{"formula": "BeCN₂", "sg": "I-42d", "case": "at 12 GPa", "xc": "PET-OMat-S (machine-learned potential)", "directionally averaged lattice thermal conductivity κ_L at room temperature [W/mK]": 27.90, "lattice thermal conductivity κ_⊥ (normal to c) at room temperature [W/mK]": 22.02, "lattice thermal conductivity κ_L along c at room temperature [W/mK]": 39.67, "directionally averaged lattice thermal conductivity at room temperature without isotope scattering [W/mK]": 27.95}
{"formula": "zinc-blende CdSe", "sg": "F-43m", "xc": "PBEsol", "directionally averaged lattice thermal conductivity κ_L at room temperature [W/mK]": 9.246, "directionally averaged lattice thermal conductivity at room temperature without isotope scattering [W/mK]": 9.579, "expt.": "CdSe (wurtzite, P63mc): thermal conductivity 6.2 W/(m K) (single crystal)"}
{"formula": "MgZnO2", "sg": "P3m1", "case": "2 + 2 superlattice", "xc": "PET-MAD-S 1.6 (machine-learned potential)", "directionally averaged lattice thermal conductivity κ_L at room temperature [W/mK]": 33.49, "lattice thermal conductivity κ_⊥ (normal to c) at room temperature [W/mK]": 40.45, "lattice thermal conductivity κ_L along c at room temperature [W/mK]": 19.58, "directionally averaged lattice thermal conductivity at room temperature without isotope scattering [W/mK]": 36.18}
{"formula": "Ga₂AlP₂Sb", "sg": "P3m1", "case": "at 1.5 GPa", "xc": "PET-MAD-S 1.6 (machine-learned potential)", "directionally averaged lattice thermal conductivity κ_L at room temperature [W/mK]": 22.49, "lattice thermal conductivity κ_⊥ (normal to c) at room temperature [W/mK]": 26.45, "lattice thermal conductivity κ_L along c at room temperature [W/mK]": 14.57, "directionally averaged lattice thermal conductivity at room temperature without isotope scattering [W/mK]": 22.94}
{"formula": "HfS2", "sg": "C2/m", "xc": "PET-OMAD-S (machine-learned potential)", "directionally averaged lattice thermal conductivity κ_L at room temperature [W/mK]": 3.725, "directionally averaged lattice thermal conductivity at room temperature without isotope scattering [W/mK]": 3.738}
{"formula": "delafossite YCuO₂", "sg": "R-3m", "case": "+1.5% shear strain between [11-20] and [1-100]", "xc": "PET-OMat-S+D3(BJ) (machine-learned potential)", "directionally averaged lattice thermal conductivity κ_L at room temperature [W/mK]": 16.27, "lattice thermal conductivity κ_⊥ (normal to c) at room temperature [W/mK]": 14.37, "lattice thermal conductivity κ_L along c at room temperature [W/mK]": 20.08, "directionally averaged lattice thermal conductivity at room temperature without isotope scattering [W/mK]": 16.40}
{"formula": "LaLuV2O8", "sg": "I-4m2", "xc": "r²SCAN", "directionally averaged lattice thermal conductivity κ_L at room temperature [W/mK]": 4.120, "lattice thermal conductivity κ_⊥ (normal to c) at room temperature [W/mK]": 3.920, "lattice thermal conductivity κ_L along c at room temperature [W/mK]": 4.522, "directionally averaged lattice thermal conductivity at room temperature without isotope scattering [W/mK]": 4.123}
{"formula": "Ga₂AlN₃", "sg": "P3m1", "xc": "PET-MAD-S 1.6 (machine-learned potential)", "directionally averaged lattice thermal conductivity κ_L at room temperature [W/mK]": 136.5, "lattice thermal conductivity κ_⊥ (normal to c) at room temperature [W/mK]": 150.7, "lattice thermal conductivity κ_L along c at room temperature [W/mK]": 108.1, "directionally averaged lattice thermal conductivity at room temperature without isotope scattering [W/mK]": 152.8}
{"formula": "ZnGa₂GeN₄", "sg": "I-42m", "xc": "PET-MAD-S 1.6+D3(BJ) (machine-learned potential)", "directionally averaged lattice thermal conductivity κ_L at room temperature [W/mK]": 93.97, "lattice thermal conductivity κ_⊥ (normal to c) at room temperature [W/mK]": 93.68, "lattice thermal conductivity κ_L along c at room temperature [W/mK]": 94.54, "directionally averaged lattice thermal conductivity at room temperature without isotope scattering [W/mK]": 106.1}
{"formula": "15R-zinc sulphide", "xc": "PET-OMat-S+D3(BJ) (machine-learned potential)", "directionally averaged lattice thermal conductivity κ_L at room temperature [W/mK]": 33.53, "lattice thermal conductivity κ_⊥ (normal to c) at room temperature [W/mK]": 34.47, "directionally averaged lattice thermal conductivity at room temperature without isotope scattering [W/mK]": 37.83, "expt.": "ZnS (cubic, F-43m): thermal conductivity 27 W/(m K) (single crystal, undoped); ZnS (wurtzite, P63mc): thermal conductivity 27 W/(m K) (in the basal plane)"}
{"formula": "Mg6Te5S", "sg": "P31m", "xc": "r²SCAN", "directionally averaged lattice thermal conductivity κ_L at room temperature [W/mK]": 7.981, "lattice thermal conductivity κ_⊥ (normal to c) at room temperature [W/mK]": 7.755, "lattice thermal conductivity κ_L along c at room temperature [W/mK]": 8.433, "directionally averaged lattice thermal conductivity at room temperature without isotope scattering [W/mK]": 8.290}
{"formula": "cubic strontium fluoride", "sg": "Fm-3m", "case": "+1.5% shear strain between [001] and [110]", "xc": "PET-MAD-S 1.6 (machine-learned potential)", "directionally averaged lattice thermal conductivity κ_L at room temperature [W/mK]": 8.569, "directionally averaged lattice thermal conductivity at room temperature without isotope scattering [W/mK]": 8.581, "expt.": "unstrained SrF2 (Fm-3m): thermal conductivity 9.9 W/(m K) (295 K)"}
{"formula": "NaCuS", "sg": "P-6m2", "xc": "r²SCAN", "remark": "doubtful: two programs disagree under PBEsol", "directionally averaged lattice thermal conductivity κ_L at room temperature [W/mK]": 2.886, "lattice thermal conductivity κ_⊥ (normal to c) at room temperature [W/mK]": 3.469}
{"formula": "LaNiSb", "sg": "F-43m", "xc": "PET-OMat-S (machine-learned potential)", "remark": "doubtful", "directionally averaged lattice thermal conductivity κ_L at room temperature [W/mK]": 1.720, "directionally averaged lattice thermal conductivity at room temperature without isotope scattering [W/mK]": 1.726}
{"formula": "wurtzite GaAs", "sg": "P63mc", "case": "-1% biaxial strain in the (11-20) plane", "xc": "PBEsol", "remark": "doubtful: two programs disagree under PBEsol", "directionally averaged lattice thermal conductivity κ_L at room temperature [W/mK]": 33.34, "lattice thermal conductivity κ_L along c at room temperature [W/mK]": 33.85, "directionally averaged lattice thermal conductivity at room temperature without isotope scattering [W/mK]": 33.92, "expt.": "unstrained GaAs (F-43m): thermal conductivity 46 W/(m K) (typical value)"}
{"formula": "Zn8Te7S", "sg": "P3m1", "xc": "PET-OMat-S (machine-learned potential)", "directionally averaged lattice thermal conductivity κ_L at room temperature [W/mK]": 7.100, "lattice thermal conductivity κ_⊥ (normal to c) at room temperature [W/mK]": 7.149, "lattice thermal conductivity κ_L along c at room temperature [W/mK]": 7.000, "directionally averaged lattice thermal conductivity at room temperature without isotope scattering [W/mK]": 7.307}